r2SCAN+U predicts that MnFeVSb<sub>2</sub>(PO<sub>4</sub>)<sub>6</sub> (P1) (remark: the magnetic order is undecided) has a net magnetic moment μ of 0.29 μB/atom.
r²SCAN gives LaHf<sub>2</sub>NbN<sub>4</sub> (P2<sub>1</sub>/m) an average surface energy of the equilibrium crystal shape of 1.34 J m-2, a surface area fraction of the dominant form on the equilibrium crystal shape of 56 %, an equilibrium morphology flatness of 1.05, a Wulff shape elongation of 1.03, a particle sphericity from the Wulff construction of 0.84 and a formation energy E<sub>f</sub> of 5 nm NPs of -1.514 eV atom⁻¹.
r²SCAN gives Ti<sub>2</sub>TaPtC<sub>2</sub>Bi (P2/m) a ρ of 11.23 g/cc, a signed distance to the hull of all other phases (positive above) of 67 meV atom⁻¹, an atomisation energy per atom of 6.54 eV atom⁻¹ and a total DOS at the Fermi energy of 0.39 per eV per atom.
r2SCAN+rVV10 gives the Cs<sub>2</sub>MgCl<sub>4</sub> (011) surface (Pnma) a surface formation energy of 0.23 J m-2.
r²SCAN gives Nb<sub>4</sub>PdPt<sub>8</sub>Au<sub>2</sub> (Cm) a net magnetic moment μ of 0.00 μB/atom.
an estimate of Ce³⁺'s light (PBEsol ΔSCF and a learned potential's force constants) gives Ca3Al2Hf2SiO12 (I-42d) an estimated Stokes shift of the Ce³⁺ emission of 0.22 eV and an est. emission FWHM per band (Ce³⁺ doublet, 300 K) of 200 meV.
r²SCAN gives In2Mo3O12 (C2/c) a calculated E<sub>g</sub> of 3.35 eV.
r2SCAN+rVV10 gives TlSb3(N3)12 (P1) a net magnetic moment μ of 0.00 μB/atom.
r²SCAN predicts that TiV<sub>2</sub>O<sub>7</sub> (C2/c) has an energy of the self-trapped electron level below the conduction band edge of 0.89 eV and a self-trapping energy E<sub>ST</sub> for electrons of 0.23 eV.
r²SCAN predicts that the V<sub>3</sub>Ni<sub>10</sub>Ga (001) surface (C2/m) has an electron work function of 4.91 eV.
r²SCAN gives Ba<sub>4</sub>Ta<sub>2</sub>O<sub>9</sub> (P321) a net magnetic moment μ of 0.00 μB/atom.
r²SCAN gives LuScSeS (P63mc) (no spin) a ρ of 6.90 g/cc, an atomisation energy per atom of 5.44 eV atom⁻¹ and a total DOS at the Fermi energy of 0.30 per eV per atom.
G₀W₀@r2SCAN (with r2SCAN's spin-orbit coupling added) gives ordered SrHf<sub>0.5</sub>Zr<sub>0.5</sub>O<sub>3</sub> (P2<sub>1</sub>/c) a calculated minimum direct band gap (G0W0+SOC) of 6.19 eV and a calculated G₀W₀+SOC gap difference E<sub>g</sub>(direct) − E<sub>g</sub>(fundamental) of 0.00 eV.
r²SCAN predicts that Li<sub>2</sub>Al<sub>2</sub>W<sub>3</sub>TeO<sub>16</sub> (P1) has a cell volume per atom of 10.3 Å3/atom.
r²SCAN gives CuIn<sub>3</sub>P<sub>2</sub>S<sub>2</sub> (P-4m2) a calculated E<sub>g</sub> of 0.29 eV.
HSEsol predicts that HgOS (P6<sub>3</sub>) has a net magnetic moment μ of 0.00 μB/atom.
r²SCAN predicts that Si<sub>2</sub>ON<sub>2</sub> (disilicon dinitride oxide) (Pbcn) has a shear modulus of elasticity of 102 GPa and a Young's modulus of elasticity of 243 GPa. In the lab, Si2ON2 (Cmc21) shows a shear modulus of 100 GPa (ceramic, 99.6% dense) and a Young's modulus of 222 GPa (ceramic, hot pressed with 5 wt% MgO, 99% dense).
r²SCAN predicts that Cs<sub>4</sub>RbCuO<sub>3</sub> (C2/m) has a cell volume per atom of 28.1 Å3/atom.
learned potential, on a structure that it relaxed and DFT didn't gives the W<sub>3</sub>Si (001) surface (P4/nmm) a MLIP adsorption energy of H (MLIP-relaxed structure, no DFT relaxation) of -0.46 eV.
r²SCAN gives Ba2TiO4 (P21/c) a shear modulus of elasticity of 32 GPa and a Young's modulus of elasticity of 82 GPa.
r²SCAN gives the Si<sub>39</sub>C<sub>41</sub> (100) surface (Pm) (remark: may be polar) a surface formation energy of 3.12 J m-2.
r²SCAN predicts that Tm<sub>2</sub>CrO<sub>6</sub> (C2/c) has a bulk elastic modulus of 135 GPa.
r²SCAN gives Pt<sub>6</sub>Cu<sub>3</sub>H (Pmmn) a ρ of 17.18 g/cc, a signed distance to the hull of all other phases (positive above) of 99 meV atom⁻¹, an atomisation energy per atom of 4.85 eV atom⁻¹ and a total DOS at the Fermi energy of 0.87 per eV per atom.
r²SCAN predicts that SrNdScGeO<sub>6</sub> (Pc) has a cell volume per atom of 12.0 Å3/atom.
r²SCAN gives TiSnO4 (Pbcn) an E<sub>form</sub> of -2.56 eV atom⁻¹.
r²SCAN gives ordered MgTe<sub>0.25</sub>Se<sub>0.75</sub> (R-3m) a shear modulus of elasticity of 42 GPa and a Young's modulus of elasticity of 103 GPa.
the study of doping limits (r2SCAN+rVV10, against HSE06's band edges) predicts that LaSiTe3 (P21/c) has a p-type pinning energy relative to the VBM of -0.13 eV and an upper limit of the Fermi level under n-type doping, measured down from the CBM of 0.68 eV.
r²SCAN gives Mg4Ti15ReN20 (P4/m) a cell volume per atom of 9.5 Å3/atom.
r²SCAN predicts that the half-Heusler LiGaSn (210) surface has an electron work function of 4.03 eV.
r2SCANh predicts that Ba<sub>7</sub>NiNb<sub>16</sub>O<sub>48</sub> (P1) has an E<sub>form</sub> of -3.04 eV atom⁻¹.
r²SCAN gives the La<sub>7</sub>AcZr<sub>6</sub>N<sub>14</sub> (3-1-24) surface (R-3) a surface formation energy of 0.85 J m-2.
r²SCAN predicts that Cs<sub>2</sub>CaCl<sub>4</sub> (Pnma) has an E<sub>form</sub> of -2.39 eV atom⁻¹.